Computed values

formula; space group; case; experimental value; method; remark; result
Al3Ca2; Fdd2; -; -; HSE06 hybrid DFT; -; D(E) averaged from about 0.2 eV below to about 0.2 eV above E_F 0.385 states/eV per atom
CaPt4Ga6; P-6m2; Al substituting for Ga (5-fold site), 1 in 18; -; r2SCAN meta-GGA; -; D(E) averaged from about 0.4 eV below to about 0.4 eV above E_F 0.351 states/eV per atom
Fe3S4; C2/m; -; Fe3S4 (Fd-3m): saturation moment per atom 0.5343 μB (powder, 5 K, magnetometry); PBEsol+SOC; -; net magnetic moment μ 0.47 μ_B/atom
Hf2As; P-62m; (10-10) facet, 6.2 Å slab; -; DFT-LDA; -; WF 4.03 eV
Hf2CrIn; P4/mmm; (110) surface, 6.9 Å film; -; PBEsol+SOC; doubtful; net magnetic moment μ 0.27 μ_B/atom
ordered InGaS0.5Te2.5; Cm; (010) facet, 8.3 Å slab; -; HISS; doubtful: it includes the strain energy of another functional's geometry; γ_surf 0.25 J/m²
MgHfBi; I4/mmm; -; -; MACE-MPA-0 (machine-learned potential); -; enthalpy of formation -0.18 eV atom⁻¹
AgCu2GaS4; Pmn21; -; -; GAM; -; D(E) averaged from about 0.4 eV below to about 0.4 eV above E_F 0.715 states/eV per atom
Mn2Te3; P6_3/mcm; (10-11) facet, 6.1 Å slab; -; PBEsol+DMFT; -; "largest paramagnetic-state d-shell local moment at long times 3.657 Bohr magnetons; largest instantaneous d-shell magnetic moment 3.790 Bohr magnetons"
Co5V2Ta; I4/mmm; (100) facet, 9.0 Å slab; -; r2SCAN meta-GGA; -; D(E) averaged from about 0.2 eV below to about 0.2 eV above E_F 1.191 states/eV per atom
V3AsN; Cmcm; -; -; r2SCAN meta-GGA; -; mean atomic volume 11.8 Å³ per atom
Pt4B; R-3m; (0001) facet, 21.0 Å slab; -; r2SCAN meta-GGA; -; WF 5.54 eV
ordered In0.5Ga0.5As0.5Sb0.5; Cm; (010) facet, 10.8 Å slab; -; r2SCAN meta-GGA; -; ionisation energy 4.92 eV
CuY3GeS7; P6_3; As_S defect (site 3 of 3), 1/14 substitution; undoped CuY3GeS7 (hexagonal, P63): band gap 2.12 eV (approximate value); HSE06 hybrid DFT; -; "theoretical largest spacing between adjacent energy levels near the Fermi level 1.349 eV; theoretical HOMO-LUMO gap 0.721 eV; net spin magnetic moment per cell 1 Bohr magnetons; maximum site-projected spin moment 0.286 Bohr magnetons"
ordered Mg0.25Cd0.25Zn0.5O; P2/m; Ag_Cd defect, 1/4 substitution; -; r2SCAN+D4; doubtful: the moment doesn't fit the electron count, so bands are partly filled on this k-mesh; "net spin magnetic moment per cell 0.833 Bohr magnetons; maximum site-projected spin moment 0.269 Bohr magnetons"
InWO4; P2_1/c; (001) facet, 8.0 Å slab; -; HSE06 hybrid DFT; -; theoretical energy band gap 0.00 eV
ordered AlP0.5As0.5; Pca2_1; (100) facet, 10.2 Å slab; -; r2SCAN meta-GGA; -; ionisation energy 5.82 eV
HBiSe2O6; Cmc21; sheet, 2 layers; -; PBEsol+D3(BJ); doubtful; ionisation energy 5.65 eV
Au5Sc; C2/m; (010) facet, 8.1 Å slab; -; GGA-PBEsol; -; WF 4.61 eV
RuV8; I4/mmm; (110) facet, 6.3 Å slab; -; HSE06 hybrid DFT; doubtful; D(E) averaged from about 0.2 eV below to about 0.2 eV above E_F 0.831 states/eV per atom
VInF3; C2/m; (010) surface, 8.0 Å film; -; r2SCAN+D3(BJ)-ATM; -; maximum site-projected spin moment 2.001 Bohr magnetons
NaKPH; P3m1; (11-20) facet, 9.9 Å slab; -; HSE06 hybrid DFT; -; "slab thickness between the outermost nuclei 7.724 Å; closest atom–atom distance 1.437 Å"
MgGeAs2; I-42d; -; -; DFT-LDA; -; "theoretical largest spacing between adjacent energy levels near the Fermi level 0.511 eV; theoretical HOMO-LUMO gap 0.511 eV"
SrCaTe4; P4/nbm; -; -; HSE06 hybrid DFT; -; mean atomic volume 33.1 Å³ per atom